Simulation summary

Crystal  Space group  Case  Theory  Remark  Result  experiment
SnBa₂  Pnma, no. 62  -  r2SCAN meta-GGA  -  formation energy -0.77 eV/atom  -
beta-HgS  F4̄3m, no. 216  -  r2SCAN meta-GGA  -  volume 26.0 Å³/atom  volume = 25.05 Å³/atom (diffraction)
AuSi  Cmcm, no. 63  (310) surface plane  r2SCAN meta-GGA  -  surface energy 0.73 J/m2  -
bixbyite-type Zr₂ON₂  Ibca, no. 73  -  r²SCAN+rVV10  -  change of the mean refractive index with pressure -0.05 10⁻³ per GPa; largest stress-optic coefficient 7.33 per TPa; largest acousto-optic figure of merit for longitudinal sound 1.35 10⁻¹⁵ s³/kg; largest Brillouin figure n⁷p²/ρv 57.0 10⁻⁹ m² s/kg  -
IrPdB  Fdd2  -  r2SCAN meta-GGA  -  net magnetic moment 0.00 μB/atom  -
Hf2Sn  P63/mmc  -  r2SCAN meta-GGA  -  root-mean-square Fermi velocity 4.37 10⁵ m/s; plasma frequency along a 2.05 eV; plasma frequency along b 2.05 eV; plasma frequency along c 3.32 eV  -
Pd₂La₂O₅  P4₂/m, no. 84  -  r2SCAN meta-GGA  -  formation energy -2.40 eV/atom  -
AlSrSiN₃  P2₁, no. 4  (101) surface plane  r2SCAN meta-GGA  -  surface energy 1.57 J/m2  -
AgP₂  P2₁/c, no. 14  -  HSE06 hybrid DFT  -  calculated band gap 1.23 eV  -
Fe₂Sr₃O₅  Immm, no. 71  -  r²SCAN+U  without LO-TO splitting  highest zone-center phonon frequency 567 cm-1  -
RaB₆  Pm3̄m, no. 221  -  r2SCAN meta-GGA  -  lattice thermal conductivity along a at 300 K by the Boltzmann equation in r2SCAN 46.64 W/(m K); lattice thermal conductivity along b at 300 K by the Boltzmann equation in r2SCAN 46.64 W/(m K); lattice thermal conductivity along c at 300 K by the Boltzmann equation in r2SCAN 46.64 W/(m K); free path beyond which half of the heat is carried at 300 K by the Boltzmann equation in r2SCAN 265.7 nm; mean lattice thermal conductivity with one isotope of each element at 300 K by the Boltzmann equation in r2SCAN 51.80 W/(m K); share of the heat-carrying phonons' scattering that is by four-phonon collisions at 300 K by the Boltzmann equation in r2SCAN 4.3 %  -
CsCl-type AlSc  -  (110) surface plane  r²SCAN+rVV10  -  work function 3.81 eV  -
AlCu₃S₄  I4̄2m, no. 121  -  r2SCAN meta-GGA  -  volume 17.9 Å³/atom  -
SmTmO3  Pnma  -  HSE06 hybrid DFT  4f levels left out  calculated band gap 6.40 eV  -
GaMn₃Cr₂  P3̄m1, no. 164  (011̄2) surface plane  r2SCAN meta-GGA  -  work function 4.48 eV  -
CaY2Ge4O12  P4/nbm  (221) surface  r²SCAN+rVV10  -  surface energy 1.37 J/m2  -
CdAg₂GeS₄  Pna2₁, no. 33  (100) surface plane  r2SCAN meta-GGA  -  ionization energy 5.94 eV  -
ZnMg₂Te₂S  Cmc2₁, no. 36  -  Boltzmann equation in r²SCAN  -  share of the lattice thermal conductivity that is tunnelling between modes at 300 K by the Boltzmann equation in r2SCAN 1.23 %; ratio of the lattice thermal conductivity in r2SCAN at 300 K in the best direction to that in the worst 1.13; lattice thermal conductivity in r2SCAN at 300 K in the worst direction 6.38 W/(m K); mean width of the phonons, as a share of their frequency, in r2SCAN at 300 K 1.3 %; mean lattice thermal conductivity at 300 K by the Boltzmann equation in r2SCAN 6.88 W/(m K)  -
L10 PdFe  P4/mmm, no. 123  -  r2SCAN meta-GGA  -  largest atomic moment 3.26 μB; magnetisation 1.49 T; size of the spin polarisation at Fermi level 59 %; lead of parallel spins over the best other order 88 meV per magnetic atom  ordered moment = 3.01 μB (for Fe, extrapolated from room temperature to 0 K, by neutron diffraction); PdFe (L1_0, P4/mmm): saturation magnetisation = 1.382 T (298 K)
Hf₃MgN₄  Pm3̄m, no. 221  -  r2SCAN meta-GGA  -  resistivity at 300 K of a square wire 8 nm wide in r2SCAN 24.6 μΩ cm  -
Ni₃O₅H₄  Pnma, no. 62  -  r²SCANh  -  formation energy -1.24 eV/atom  -
MgSrCl₄  I4₁/a, no. 88  -  HSE06 hybrid DFT  -  calculated band gap 6.64 eV  -
MgRb₂GeTe₄  I4̄2m, no. 121  -  HSE06 hybrid DFT  -  calculated least direct gap 1.72 eV  -
AlNdSrO₄  I4mm, no. 107  -  r2SCAN meta-GGA  -  electronic permittivity by r2SCAN 3.96  -
CuY₂Se  Cmcm, no. 63  -  isotropic Eliashberg theory in r²SCAN  -  superconducting temperature by isotropic Eliashberg theory 0.0 K  -
SnPt₆Sc  P4/mmm, no. 123  -  r2SCAN meta-GGA  -  formation energy -0.77 eV/atom  -
Pb₂Sb₂Te₄S  P3̄m1, no. 164  -  HSE06+D3  -  volume 29.7 Å³/atom  -
Ir₄TaMg₃  P4/mmm, no. 123  (112) surface plane  r2SCAN meta-GGA  -  work function 4.52 eV  -
Pb₃GeS₄  Pmn2₁, no. 31  -  r²SCAN+rVV10  -  density 6.72 g/cm³; energy above competing phases 46 meV/atom; cohesive energy 3.76 eV/atom  -
Bi₂AgSe₃Cl  P2₁/m, no. 11  -  r²SCAN+rVV10  -  volume 25.4 Å³/atom  volume = 25.25 Å³/atom (diffraction)
SrCaZn  Pnma  -  r2SCAN meta-GGA  -  formation energy -0.13 eV/atom  -
ZnMgSi₂P₄  I4̄, no. 82  (102) surface plane  r2SCAN meta-GGA  -  surface energy 0.94 J/m2  -